Computed values

Zn<sub>3</sub>Hg<sub>2</sub>SSe<sub>4</sub> (space group No. 160); r2SCAN; heat of formation -0.59 eV atom⁻¹
eta-Mn3N2 (space group I4/mmm), +3% biaxial strain in the (001) plane, other dimensions held; r2SCAN+rVV10; density of states N(E) averaged over approximately E<sub>F</sub> ± 0.4 eV 0.268 states/eV per atom; largest local spin magnetic moment μ<sub>spin</sub> 3.637 μB; strain energy E<sub>s</sub> 18.63 meV per atom; mean biaxial stress (tension positive) 9.085 GPa [measured: unstrained Mn3N2 (I4/mmm): ordered moment 3.4 μB (for Mn, 11 K, neutron powder diffraction)]
ordered Ba<sub>0.8</sub>Ca<sub>0.2</sub>Se (space group No. 139); HSE06; calculated min. direct gap 2.766 eV
AlCu<sub>3</sub>NbTi (space group No. 38); PBEsol; density of states N(E) averaged over approximately E<sub>F</sub> ± 0.2 eV 0.835 states/eV per atom; VRH shear modulus G 38.76 GPa; VRH-averaged elastic modulus E 107.4 GPa; directionally averaged bare plasma frequency 2.843 eV; orientation-averaged ρλ product 16.34 10⁻¹⁶ Ω m²; Poisson's ratio ν<sub>H</sub> in the Hill approximation 0.385